GGA-PBEsol predicts that BeWO4 (F-43m) has a computed lowest direct band-gap energy E_dir of 4.910 eV.
Experimentally, CaO (Fm-3m) has a smallest direct gap of 6.88 eV (NaCl type, single crystal, 2 K, direct gap at X point). rSCAN gives quicklime a computed lowest direct band-gap energy E_dir of 4.584 eV.
HSEsol predicts that B3 beryllium sulphide has a computed lowest direct band-gap energy E_dir of 6.791 eV.
mBJ gives CaMg2Sb2 (P-3m1) (+1% biaxial strain in the (0001) plane) a computed lowest direct band-gap energy E_dir of 1.754 eV.
SCAN gives Ca₃NSb (#221) a computed lowest direct band-gap energy E_dir of 0.614 eV.
As measured, In0.5Al0.5P (zincblende random alloy, F-43m) has a smallest direct gap of 2.6 eV (film, low-temperature optical absorption). B3LYP gives ordered In₀.₅Al₀.₅P (#156) (ε_biax = -3% in the (0001) plane) a computed lowest direct band-gap energy E_dir of 2.743 eV.
Experiment gives unstrained CdS (sphalerite, F-43m) a band gap of 2.4 eV. PBE0 predicts that zinc-blende cadmium sulphide (ε_biax = -1% in the (111) plane) has a computed lowest direct band-gap energy E_dir of 2.853 eV.
Measurements on ZnTe (zinc blende, F-43m) at ambient pressure find a band gap of 2.25 eV. PBE0@PBE gives ZnTe (F-43m) (at 0.5 GPa) a computed lowest direct band-gap energy E_dir of 2.969 eV.
Experimentally, BeO (P63mc) has a band gap of 10.6 eV. DFT-LDA predicts that wurtzite BeO (P63mc) has a computed lowest direct band-gap energy E_dir of 7.739 eV.
Experimentally, LiBaF3 (Pm-3m) at ambient pressure has an optical gap of 10.08 eV (single crystal, VUV absorption edge). DFT-LDA predicts that lithium barium fluoride (#221) (at 6 gigapascals) has a computed lowest direct band-gap energy E_dir of 6.677 eV.
GW (G0W0 from PBEsol) gives YAlN2 (P3m1) a computed lowest direct band-gap energy E_dir of 3.431 eV.
HSE06@PBE gives germanium carbide (#166) (under uniaxial strain of +1.2% in the [0001] direction) a computed lowest direct band-gap energy E_dir of 2.732 eV.
In the lab, unstrained ZnS (2H, P63mc) shows a band gap of 3.91 eV (2 K, gap at Gamma). GW (G0W0 from LDA) predicts that 2H-zinc sulphide (ε_biax = -3% in the (0001) plane) has a computed lowest direct band-gap energy E_dir of 3.437 eV.
HSE06@PBE predicts that silver(I) nitrate (#167) has a computed lowest direct band-gap energy E_dir of 3.297 eV.
In experiments on unstrained InP (sphalerite, F-43m), the band gap is 1.35 eV (at Γ). LDA (VWN) gives indium(III) phosphide (under uniaxial strain of +1.5% in the [001] direction) a computed lowest direct band-gap energy E_dir of 0.372 eV.
PBE0@PBE gives rock-salt barium telluride (#225) (under uniaxial strain of -0.75% in the [001] direction) a computed lowest direct band-gap energy E_dir of 3.255 eV.
As measured, AlP (F-43m) has a smallest direct gap of 3.62 eV. GW (G0W0 from PBE) gives cubic aluminium phosphide a computed lowest direct band-gap energy E_dir of 4.205 eV.
Measurements on AlAs (F-43m) find a smallest direct gap of 3.13 eV. HSE03 gives aluminum arsenide a computed lowest direct band-gap energy E_dir of 2.684 eV.
PBEsol0 predicts that RbICl2 (R-3m) has a computed lowest direct band-gap energy E_dir of 4.119 eV.
In experiments on AgBr (phase not stated) at ambient pressure, the smallest direct gap is 4.44 eV (4.2 K, exciton peak plus binding energy, optical absorption). PBE+D3(BJ) predicts that bromargyrite (silver(I) bromide) (at 2 gigapascals) has a computed lowest direct band-gap energy E_dir of 2.715 eV.
HSE06@PBE predicts that MgZnSSe (P3m1) (at 1.5 GPa) has a computed lowest direct band-gap energy E_dir of 2.806 eV.
GW (G0W0 from PBE) gives vacancy-ordered double perovskite Rb2TiCl6 (Fm-3m) a computed lowest direct band-gap energy E_dir of 4.814 eV.
GW (G0W0 from PBE) predicts that BaMg₂Sb₂ (#164) (at 3 gigapascals) has a computed lowest direct band-gap energy E_dir of 2.114 eV.
GGA-PBE gives sulvanite-type Cu₃NbTe₄ a computed lowest direct band-gap energy E_dir of 1.385 eV.
optB88-vdW gives lanthanum sulfide bromide (#129) a computed lowest direct band-gap energy E_dir of 1.085 eV.
In the lab, Si (Fd-3m) at ambient pressure shows a smallest direct gap of 3.4 eV (300 K). GW (G0W0 from PBE) predicts that diamond cubic Si (Fd-3m) (at 1.5 GPa) has a computed lowest direct band-gap energy E_dir of 3.187 eV.
HSE06 hybrid DFT predicts that AlBAs₂ (#160) (ε_biax = +1.6% in the (0001) plane) has a computed lowest direct band-gap energy E_dir of 1.180 eV.
Measurements on unstrained BaTiO3 (P4mm) find a smallest direct gap of 3.05 eV (298 K, optical absorption). r2SCAN meta-GGA gives rhombohedral BaTiO3 (R3m) (+1% biaxial strain in the (0001) plane) a computed lowest direct band-gap energy E_dir of 3.177 eV.
Measurements on unstrained GaP (F-43m) find a smallest direct gap of 2.74 eV (gap at the Γ point). HSE06@PBE gives zinc-blende GaP (F-43m) (-0.8% biaxial strain in the (001) plane) a computed lowest direct band-gap energy E_dir of 2.837 eV.
Measurements on CuScO2 (3-layer polytype, R-3m) find an optical gap of 3.88 eV (powder, UV-vis absorption spectra). HSE06 hybrid DFT predicts that copper scandium oxide (#166) has a computed lowest direct band-gap energy E_dir of 3.774 eV.
When unstrained NaCl (Fm-3m) is measured, the band gap is 9.0 eV (approximate value). PBE+D3(BJ) gives rock-salt NaCl (Fm-3m) (-1.6% uniaxial strain along [110]) a computed lowest direct band-gap energy E_dir of 5.077 eV.
In the lab, PbF2 (Fm-3m) shows a band gap of 5.0 eV (CaF2 type, approximate). HSE06@PBE gives fluorite-type lead(II) fluoride a computed lowest direct band-gap energy E_dir of 5.832 eV.